Calculated properties

crystal	symmetry	system	method	mean atomic volume [Å³/atom]	measured
Ga3Al2As3Bi2	R3m	-	DFT-PBEsol	26	-
HfSn3O8	Pmmm	at 4.5 gigapascals	PET-OMAD-S+D3(BJ) (machine-learned potential)	11	-
HfZrMo2O8	C222	-	CHGNet 0.3.0 (machine-learned potential)	14	-
MnCoPtNi	Pmmm	-	vdW-DF2	14	-
fluorite-type Al2Cu	-	-2% isotropic strain within the (001) plane	DFT (LDA)	15	unstrained Al2Cu (I4/mcm): volume 14.96 Å³/atom (diffraction)
Y2Sc2InN5	I4/mmm	-0.5% isotropic strain within the (001) plane	DFT-PBE	13	-
wurtzite magnesium telluride	P6_3mc	-4.5% isotropic strain within the (0001) plane	MACE-MPA-0+D3(BJ) (machine-learned potential)	31	unstrained MgTe (P63mc): volume 33.00 Å³/atom (diffraction)
La2CdGa	Amm2	-	RPBE	31	-
PtNi3Si4	Pm	-1.2% biaxial strain in the (010) plane	DFT-PBE	13	-
ordered Mg0.25Zn0.75O	Pm	at 8 gigapascals	MACE-MPA-0 (machine-learned potential)	12	-
AgLiSb2F12	R-3m	at 10 gigapascals	DFT-PBEsol	14	-
Li2TaNbO6	R3	at 4 gigapascals	DFT (r2SCAN)	10	-
IrNiGeSi	P4mm	-	DFT-PBEsol	13	-
ordered Ge0.5Si2.5N4	Pm	+0.5% isotropic strain within the (010) plane	DFT-PBEsol	11	-
CaAgO2	Cmme	uniaxial strain ε = +2.4% along [001]	MACE-MPA-0 (machine-learned potential)	14	-
GaLu3O6	R3	-	MACE-MPA-0 (machine-learned potential)	13	-
Sb2Ga2P3As	Pm	-	DFT-PBE	28	-
SrAs2O6	P-31m	-	DFT (r2SCAN)	13	-
YScO3	Pm-3m	-	PBE+U	13	-
TiTaSiGe	Pmmm	-2% isotropic strain within the (010) plane	DFT-PBE	16	-
2H-SiC	P63mc	started as wurtzite	WC	11	volume 10.34 Å³/atom (diffraction)
ZnB4Sn	Pmmm	at 8 gigapascals	DFT-PBEsol	10	-
CsKBrI	P4mm	-1% isotropic strain within the (100) plane	DFT-PBEsol	46	-
ZrCrN2	P4/mmm	-	MACE-MPA-0 (machine-learned potential)	11	-